First-principles data

compound & space group & system & observed & method & result \\
\hline
GaTaO₄ & P2₁2₁2, #18 & - & GaTaO4 (P2/c): band gap 4.61 eV (powder, diffuse reflectance) & HSE06 & calculated E_gap 4.41 eV \\
CuScMo₂O₈ & C2/m, #12 & temperature: 1200 & - & PET-MAD corrected by r2SCAN, by heating in classical dynamics & temperature of the first symmetry change of the time-averaged structure in molecular dynamics with a DFT-corrected potential 112 K \\
BaSn₂S₄ & Ama2, #40 & - & - & r2SCAN & total magnetic moment per atom 0.00 μB per atom \\
LaPt₂Al₃ & C2/m, #12 & - & - & LDA & formation enthalpy -1.03 eV atom⁻¹ \\